At the DFT-PBEsol level, tetragonal GeYZn2 [P4/mmm, no. 123] (biaxially strained by +2.4% in the (001) plane) shows a density of states within about 0.2 eV of the Fermi level of 0.298 states/eV per atom, a mean Fermi velocity of 8.775 10⁵ m/s, an energy relative to the unstrained cell of 12.04 meV/atom and a mean in-plane stress, positive in tension of 4.230 GPa. At the DFT-r2SCAN level, CsYS2O8 [P-3m1] (remark: without LO-TO splitting) shows a top optical phonon of 1287 cm⁻¹. According to DFT (LDA), orthorhombic lead(IV) oxide (PbO2) [Pnnm, no. 58] (remark: doubtful: the gap is so narrow that the bands may be crossed or inverted) has a computed smallest direct gap of 0.086 eV. At the AM05 level, tetragonal Au2CuMo [P4/mmm, no. 123] shows a density of states within about 0.2 eV of the Fermi level of 0.652 states/eV per atom. According to BEEF-vdW, rhombohedral Cs2N2Te [R-3m, no. 166] has a lowest optical phonon at the zone centre (negative if imaginary) of 52.27 cm⁻¹. According to DFT-PBEsol, HfZr2VN4 [Pmmm] has a volume of 11.0 Å³ per atom. At the AM05 level, trigonal CNRuTi [P-3m1, no. 164] shows a computed band gap of 0.00 eV. At the PET-OMAD-S (machine-learned potential) level, cubic AlAuTi [F-43m, no. 216] shows a lowest optical phonon at the zone centre (negative if imaginary) of 227.5 cm⁻¹. At the DFT-HSE06 level, tetragonal Al3Ti4 [I4/mmm, no. 139] shows a density of states within about 0.2 eV of the Fermi level of 0.824 states/eV per atom. According to DFT-PBEsol, orthorhombic C2CaCu2 [Fddd, no. 70] has a volume of 12.1 Å³ per atom. According to DFT (LDA), Pt2CuAl5 [Pm] has a computed band gap of 0.00 eV. According to DFT-PBEsol, hexagonal CaCuNiSi [P63mc, no. 186] (remark: without LO-TO splitting) has a top optical phonon of 372 cm⁻¹. According to DFT-PBEsol, Ta5Ru [Cmmm] has a bulk modulus of 230 GPa. According to EAM (force field), A15 AuTa3 [Pm-3n, no. 223] (biaxially strained by +1% in the (001) plane) (remark: without LO-TO splitting) has a top optical phonon of 202 cm⁻¹. At the DFT-r2SCAN level, orthorhombic indium tantalate (InTaO4) [Cmmm, no. 65] (ε_[100] = +1%, uniaxial) shows a volume of 12.5 Å³ per atom. In the lab, unstrained InTaO4 (P2/c) shows a volume of 11.98 Å³/atom (diffraction). At the DFT-PBEsol level, GeSi5 [I-4m2] (-2% uniaxial strain along [110]) shows an energy relative to the unstrained cell of 2.981 meV/atom and a uniaxial stress, positive in tension of -2.273 GPa.